When Fe2Co5Ni (space group I4/mmm) (-1% [001] uniaxial strain) is calculated with DFT-LDA, the volume per atom is 10.1 Å^3/atom.

When Ag4La3SbO4S4 (space group I4mm) is calculated with r2SCAN meta-GGA, the volume per atom is 18.3 Å^3/atom.

We ran rVV10 on C12H4I4O2S4 (space group P-1) and found that its volume per atom is 16.7 Å^3/atom. Experiment gives it a volume of 17.76 Å³/atom (300 K, diffraction).

We ran WC on ZnSnP14 (space group Pnma) (-3% [010] uniaxial strain) and found that its volume per atom is 19.3 Å^3/atom.

We ran DFT (PBEsol) on Cu5HF4 (space group R-3m) and found that its volume per atom is 9.7 Å^3/atom.

We ran r2SCAN meta-GGA on Ga2Al2NP3 (space group P3m1) (+1.5% [0001] uniaxial strain) and found that its volume per atom is 17.9 Å^3/atom.

We ran r2SCAN meta-GGA on cadmium hexafluorozirconate (space group P-31c) and found that its volume per atom is 15.8 Å^3/atom.

We ran EAM (force field) on PtAu4Cu3 (space group Pmmm) and found that its volume per atom is 14.7 Å^3/atom.

When Ca2LuAu7P3 (space group I-4m2) is calculated with HSE06 hybrid DFT, the volume per atom is 20.0 Å^3/atom.

When Cd3HgS3Se (space group P4/mmm) is calculated with DFT (PBEsol), the volume per atom is 20.6 Å^3/atom.

We ran HISS+SOC on Y4Pt3Ga (space group Pmm2) and found that its volume per atom is 22.5 Å^3/atom.

When Pb4Cd2Se3Te3 (space group Cm) (at 1.5 GPa) is calculated with DFT (PBEsol), the volume per atom is 27.9 Å^3/atom.

We ran r2SCAN meta-GGA on Mo2As3 (space group C2/m) (biaxially strained by -0.8% in the (001) plane) and found that its volume per atom is 17.2 Å^3/atom.

We ran rev-vdW-DF2 on Bi3SbTe6 (space group R-3m) (at 2 GPa) and found that its volume per atom is 32.6 Å^3/atom.

We ran DFT (PBEsol) on Hf5Os4Co (space group P4/mmm) and found that its volume per atom is 16.4 Å^3/atom.

We ran DFT (PBEsol) on Cs2FeF6 (space group P-3m1) (no spin) and found that its volume per atom is 17.4 Å^3/atom.

When Pd5Ag4 (space group I4/mmm) is calculated with PET-OMat-S (machine-learned potential), the volume per atom is 16.3 Å^3/atom.

We ran GAM on Ga5As2Sb3 (space group I-4m2) (+0.8% [110] uniaxial strain) and found that its volume per atom is 28.9 Å^3/atom.

We ran HSE06 hybrid DFT on NiAs-type niobium(II) sulfide (-1.5% [11-20] uniaxial strain) and found that its volume per atom is 15.2 Å^3/atom. When unstrained NbS (P63/mmc) is measured, the volume is 15.42 Å³/atom (diffraction).

We ran r2SCAN meta-GGA on Sr3Mg2Ag2Bi4 (space group P-3m1) and found that its volume per atom is 31.2 Å^3/atom.

We ran r2SCAN meta-GGA on IrCu6 (space group R-3m) (+0.5% [0001] uniaxial strain) and found that its volume per atom is 12.1 Å^3/atom.

We ran PET-MAD-S 1.6 (machine-learned potential) on Ti7NbS8 (space group P-6m2) and found that its volume per atom is 15.0 Å^3/atom.

We ran HSE12 on rock-salt burnt lime (space group Fm-3m) (biaxially strained by -2.4% in the (110) plane) and found that its volume per atom is 13.3 Å^3/atom. In the lab, unstrained CaO (Fm-3m) shows a volume of 13.91 Å³/atom (diffraction).

We ran DFT-LDA on Ba4HgPb2 (space group R-3m) and found that its volume per atom is 39.0 Å^3/atom.

When Cs2AgBr7 (space group I4/mmm) is calculated with DFT-LDA, the volume per atom is 32.7 Å^3/atom.

When Pt3PdIn2 (space group P4/mmm) is calculated with PET-MAD-S 1.6 (machine-learned potential), the volume per atom is 16.7 Å^3/atom.

When vacancy-ordered double perovskite cesium hexabromotellurate(IV) is calculated with r²SCAN+SOC, the volume per atom is 37.7 Å^3/atom. Experimentally, it has a volume of 35.71 Å³/atom (diffraction).

We ran DFT (PBEsol) on BaPbHgO2I2 (space group Cm) and found that its volume per atom is 26.7 Å^3/atom.

When Ca3Ga4Si2 (space group C2/m) (-1% [100] uniaxial strain) is calculated with PET-MAD-S 1.6 (machine-learned potential), the volume per atom is 21.7 Å^3/atom.

We ran DFT (PBEsol) on In8PAs4Sb3 (space group R3m) and found that its volume per atom is 30.2 Å^3/atom.

When Ta2RuPt (space group Cmmm) (-1.6% uniaxial strain along [001]) is calculated with MACE-MPA-0 (machine-learned potential) (remark: doubtful), the volume per atom is 16.2 Å^3/atom.

We ran DFT (PBEsol) on PbLa3Te4 (space group Cmmm) and found that its volume per atom is 33.0 Å^3/atom.